Simulation summary

At the DFT (r2SCAN) level, weberite Na2MgInF7 shows a mean Bader basin volume (Na) of 8.4 Å³, a mean Bader basin volume (Mg) of 4.4 Å³, a mean Bader basin volume (In) of 11.0 Å³ and a mean Bader basin volume (F) of 15.2 Å³. At the DFT (r2SCAN) level, Ca4AuIn (C2/c, No. 15) shows a width of hyperbolic range of 0.00 eV and a mean interband ε2 from 800 to 2500 nm of 34. According to DFT (r2SCAN), KPdSn (C2/m, No. 12) has a daylight through a 10 nm film of 40 %, a width of hyperbolic range of 0.17 eV and a mean interband ε2 from 800 to 2500 nm of 16. According to r2SCAN+rVV10, NaTlCa2Cl8 (P2/m, No. 10) has a formation energy of -2.1 eV per atom. According to DFT (r2SCAN), Ta4NbIr5 (P4/mmm, No. 123) has a permittivity at 633 nm (ε1) of 14 and a permittivity at 633 nm (ε2) of 15. At the DFT (r2SCAN) level, VSiSb (P4/nmm, No. 129) shows a states at Fermi level with spin-orbit coupling of 0.19 per eV per atom. At the r2SCAN+U shifted to the HSE06 gap level, V2O3 (vanadium trioxide) (P21/c, No. 14) shows a refractive index at long wavelengths of 2.38, an electronic permittivity of 5.68, a refractive index at 589 nm of 2.71, a birefringence at long wavelengths of 0.237, a birefringence at 589 nm of 0.435 and an onset of direct absorption at 1 per μm of 2.38 eV. According to DFT (r2SCAN), Ca2AuGa12 (P4/mmm) has an electrons per atom (filled shells, Au 5d) of 9.4, a band centre from the Fermi level (filled shells, Au 5d) of -6.13 eV, an electrons per atom (filled shells, Ga 4s) of 1.1, a band centre from the Fermi level (filled shells, Ga 4s) of -6.85 eV, an electrons per atom (filled shells, Ga 4p) of 2.2 and a band centre from the Fermi level (filled shells, Ga 4p) of -3.76 eV. According to r2SCAN+U+rVV10 shifted to the HSE06 gap, VHCl4 (C2/c, No. 15) has a refractive index at long wavelengths of 1.82, an electronic permittivity of 3.31, a refractive index at 589 nm of 1.88, a birefringence at long wavelengths of 0.085, a birefringence at 589 nm of 0.103 and a Abbe number of 12. According to DFT (r2SCAN), La2Cu4AuSi3 (P-4m2, No. 115) has a formation energy of -0.5 eV per atom. According to DFT (r2SCAN), ZnGeN2 (zinc germanium nitride) (P21/c, No. 14) has a mean Bader charge (Zn) of 1.15 e, a mean Bader charge (Ge) of 2.06 e and a mean Bader charge (N) of -1.60 e. According to r2SCAN+rVV10, La2PbSb (Cmcm, No. 63) has an electrons per atom (filled shells, La 5d) of 2.1, an electrons per atom (filled shells, La 4f) of 0.1, a band centre from the Fermi level (filled shells, La 4f) of -1.49 eV, an electrons per atom (filled shells, Pb 6s) of 1.5, a band centre from the Fermi level (filled shells, Pb 6s) of -8.45 eV and an electrons per atom (filled shells, Pb 6p) of 2.7. According to DFT (r2SCAN), Co4Ir3 (Immm, No. 71) has a magnetic moment of 0.0 μB per atom. According to DFT (r2SCAN), CaAlSi (P63/mmc, No. 194) has a calculated band gap of 0.0 eV. Measurements on CaAlSi (P-6m2) find a band gap of 0 eV (a metal, no gap). According to DFT (r2SCAN), augelite (Al2(PO4)(OH)3) has an electron density of states mass of 0.49 m_e, an effective density of conduction states at 300 K of 8.6e+18 per cm³, a distance to the next conduction band of 2.97 eV, a hole mass of 3.9 m_e, a hole density of states mass of 7.5 m_e and an effective density of valence states at 300 K of 5.1e+20 per cm³. At the r2SCAN+rVV10 level, BaRh2Sb (R-3m, No. 166) shows a unscreened plasma energy of free electrons of 3.56 eV, a least unscreened plasma energy over polarisations of 1.57 eV, a lowest plasmon of 10.74 eV, a plasmonic quality −ε1/ε2 at 633 nm of 0.04, a sunlight absorbed by an opaque piece of 49 % and a daylight through a 10 nm film of 35 %.